* Zn5SeTe4 (C2/m): GGA-PBE volume 23.2 Å³/atom
* TiNbC2 (P4/mmm): MACE-MPA-0 (machine-learned potential) volume 10.8 Å³/atom
* Cu4Ga3InO8 (C2/m, No. 12), +1.6% equibiaxial strain in (001): MACE-MPA-0 (machine-learned potential) volume 12.4 Å³/atom
* BiIn7 (P-6m2, No. 187): TPSS volume 27.2 Å³/atom
* PbPdSr4 (Pmn2_1, No. 31), uniaxial [010] strain of -1.2%: PET-MAD-S 1.6 (machine-learned potential) volume 35.7 Å³/atom
* HfN5Nb2Zr2 (R3m, No. 160), +0.8% equibiaxial strain in (0001): r²SCAN volume 11.5 Å³/atom
* B4C4MgPb (P2/m, No. 10): GGA-PBE volume 11.2 Å³/atom
* HfSe8Sn3 (P-3m1, No. 164): PBE+D3(BJ) volume 25.4 Å³/atom
* AgCu2Sn (Amm2), +2% biaxial strain in the (100) plane: SevenNet-0 (machine-learned potential) volume 16.4 Å³/atom
* HgTe (P3221): PET-MAD-S 1.6 (machine-learned potential) volume 33.3 Å³/atom [observed: HgTe (F-43m): volume = 34.01 Å³/atom (diffraction)]
* As2Ga2InP4Sb3 (P1, No. 1): GGA-PBEsol volume 23.7 Å³/atom
* TaW (Cmmm, No. 65), uniaxial [010] strain of -3%: GGA-PBEsol volume 16.4 Å³/atom
* AsCaNaO4 (Pnma, No. 62): SevenNet-0 (machine-learned potential) volume 14.9 Å³/atom [observed: volume = 14.32 Å³/atom (173 K, diffraction)]
* AlCo8Ta3 (C2/m, No. 12), 3 GPa: PET-OMat-S (machine-learned potential) volume 12.2 Å³/atom
* CGe3Si4 (P-43m, No. 215), +1% equibiaxial strain in (111): PET-OMat-S (machine-learned potential) volume 18.7 Å³/atom
* Al2LaLuO6 (Pmma, No. 51), -3.6% equibiaxial strain in (010): GGA-PBE volume 10.1 Å³/atom
* Ag3BrS (R3, No. 146): GGA-PBEsol volume 21.1 Å³/atom
* Cs2Pt3S2Se2 (Fmm2, No. 42), uniaxial [100] strain of -1.5%: SevenNet-l3i5 (machine-learned potential) volume 30.2 Å³/atom
* Al3GaN6Sc2 (Cm, No. 8): PET-OMAD-S+D3(BJ) (machine-learned potential) volume 9.3 Å³/atom
* GeBi2S2Te2 (I-4m2): SevenNet-0 (machine-learned potential) volume 29.1 Å³/atom
* In3N4Y (Cmmm, No. 65), +1.5% equibiaxial strain in (100): MACE-MPA-0 (machine-learned potential) volume 13.8 Å³/atom
* Sr2RuSnO6 (I4/m), -0.8% uniaxial strain along [001]: SevenNet-0 (machine-learned potential) volume 13.2 Å³/atom
* Ni3Si (Pm-3m, No. 221): GGA-PBEsol volume 10.4 Å³/atom
* BaO6SrZr2 (Pmm2, No. 25), uniaxial [001] strain of +3%: rigid-ion Morse (force field) (remark: doubtful) volume 14.9 Å³/atom